Calculated properties

1. cobalt fluoride CoF2 (P42/mnm), biaxial ε_∥ = -0.8%, (001) plane: DFT-LDA (remark: without LO-TO splitting) ω_max(Γ) 479 cm^-1
2. AuGaSeTe (P4/mmm): r2SCAN meta-GGA mean magnitude of the group velocity on the Fermi surface 7.255 10⁵ m/s
3. Ru2IrAg intermetallic (Pmm2), biaxial ε_∥ = +0.5%, (001) plane: PET-OMAD-S (machine-learned potential) total energy per atom referenced to zero strain 0.938 meV/atom, average in-plane stress (tensile positive) 2.083 GPa
4. gallium aluminum nitride Ga3AlN4 (Cm), +1.2% strain applied along the [001] axis: HSE06@PBE calculated E_g^dir 3.661 eV [experiment: Ga3AlN4 (alloy, P63mc): band gap 3.95 eV (film, 106 nm, 300 K, spectroscopic ellipsometry)]
5. titanium molybdenum nitride Ti2MoN3 (P-3m1), external pressure of 10 GPa: SCAN atomic volume 9.4 Å3/atom
6. lanthanum telluride La8Te (P-62m), under biaxial strain of +4.5% in the (11-20) plane, other dimensions fixed: rev-vdW-DF2 D(E) averaged from about 0.2 eV below to about 0.2 eV above E_F 1.496 states/eV per atom
7. rubidium mercury fluoride RbHgF3 (Pm-3m), under biaxial strain of +3% in the (001) plane, other dimensions fixed: HSE06@PBE calculated E_g^dir 4.561 eV
8. scandium tantalum oxide ScTaO4 (I41md): DFT (PBE) formation energy from the elements -3.18 eV per atom
9. calcium cadmium germanide Ca2CdGe (Fmmm): DFT (PBE) lattice parameter a 7.961 Å, lattice constant b 10.17 Å, lattice constant c 10.20 Å, mass per unit volume 4.268 g/cc, ⟨d_NN⟩ 3.183 Å, d_max from Ge to its first coordination shell 3.281 Å
10. zirconium molybdenum chromium nitride Zr3Mo4CrN8 (P3m1), -0.8% strain applied along the [0001] axis: DFT (PBEsol) (remark: doubtful) atomic volume 10.3 Å3/atom
11. MgAgAs-type LuPtSb: DFT (PBE) calculated band gap 0.00 eV
12. Ru3Co intermetallic (Imm2), -1.5% strain applied along the [010] axis: PET-OMat-S (machine-learned potential) total energy per atom referenced to zero strain 4.077 meV/atom, stress along the uniaxial loading direction (positive for tension) -6.641 GPa
13. cesium rubidium manganese oxide Cs2Rb2Mn2O5 (C2/c): PBE+U atomic volume 22.6 Å3/atom
14. Ga3AlN3As (P3m1): PBE+D3(BJ) D(E) averaged from about 0.4 eV below to about 0.4 eV above E_F 0.136 states/eV per atom
15. GeBi4Te7 (P-3m1): vdW-DF atomic volume 36.9 Å3/atom
16. α-cristobalite SiO2 (P43212), +4.5% shear strain between [001] and [100]: non-SCC DFTB (tight binding) total energy per atom referenced to zero strain 5.988 meV/atom, shear stress τ 3.131 GPa
17. ScB2N3 (C2/m): rVV10 formation energy from the elements -1.02 eV per atom
18. Fe3CoB4 (Pm), +2% uniaxial strain along [001]: DFT (PBE) D(E) averaged from about 0.2 eV below to about 0.2 eV above E_F 0.670 states/eV per atom, spin polarization near the Fermi level -68.72 %, largest on-site spin moment 1.362 μ_B, total energy per atom referenced to zero strain 2.189 meV/atom, stress along the uniaxial loading direction (positive for tension) 4.620 GPa
19. TeSe3 (P4/mmm), +1.6% strain along the [001] axis, no transverse cell relaxation: DFT-LDA (remark: without LO-TO splitting) ω_max(Γ) 172 cm^-1
20. cadmium manganese sulfide Cd3MnS4 (Pmm2): r²SCAN+rVV10 magnetic moment per atom 0.00 μB per atom
21. CoCuAl2 intermetallic (P4/mmm): DFT (PBEsol) elastic constant C13 136.3 GPa, elastic constant C33 184.4 GPa, elastic constant C44 124.5 GPa, Hill-averaged Poisson ratio 0.289, polycrystalline longitudinal sound velocity 6.580 km s⁻¹, polycrystalline transverse sound velocity 3.587 km s⁻¹
22. SnSeTe, 2D sheet: PET-OMAD-S (machine-learned potential) (remark: without LO-TO splitting) ω_max(Γ) 216 cm^-1
23. BaTiO3 (Amm2), -0.75% biaxial strain in the (010) plane: DFT (PBEsol) lattice parameter a 3.925 Å, lattice constant b 5.674 Å, lattice constant c 5.630 Å, mass per unit volume 6.177 g/cc, ⟨d_NN⟩ 2.069 Å, shortest Ba–X distance (X in the first shell) 2.737 Å [experiment: BaTiO3 (Amm2): a = 3.986, b = 5.674, c = 5.69 Å (diffraction, on the paper's own axes); unstrained BaTiO3 (P4mm): density 5.9 g/cm³]
24. CoPt3Cu3 (Imm2): DFT (PBE) calculated band gap 0.00 eV
25. gamma-GaSe (R3m), under biaxial strain of +1.6% in the (0001) plane, other dimensions fixed: PBE+D3(BJ) total energy per atom referenced to zero strain 3.982 meV/atom, average in-plane stress (tensile positive) 1.762 GPa
26. magnesium cadmium zinc oxide MgCd2ZnO4 (P3m1), biaxial ε_∥ = -1%, (11-20) plane: AM05 directionally averaged hole effective mass (harmonic mean) 0.336 m_e
27. tantalum arsenide TaAs (F-43m): r2SCAN meta-GGA D(E) averaged from about 0.2 eV below to about 0.2 eV above E_F 1.142 states/eV per atom, relative energy vs. the I41md polymorph 1039 meV/atom
28. CuAu-type NaBi, external pressure of 1 GPa: DFT (PBEsol) D(E) averaged from about 0.2 eV below to about 0.2 eV above E_F 0.348 states/eV per atom, mean magnitude of the group velocity on the Fermi surface 10.92 10⁵ m/s
29. Ni2ReSn (Fm-3m): DFT (PBE) lowest zone-centre optic mode frequency (negative when imaginary) 117.7 cm^-1
30. platinum iridium germanide PtIrGe2 (Pmc21), biaxial ε_∥ = +1.6%, (001) plane: TPSS atomic volume 16.4 Å3/atom
31. Ba2SrTi3O9 (Cmmm), +1.6% uniaxial strain along [100]: r2SCAN meta-GGA (remark: doubtful: the result may have an error that comes from the set-up or the analysis) electron effective mass 0.64 m_e
32. zirconium tantalum carbide Zr4TaC5 (I4/mmm): DFT (PBE) D(E) averaged from about 0.2 eV below to about 0.2 eV above E_F 0.199 states/eV per atom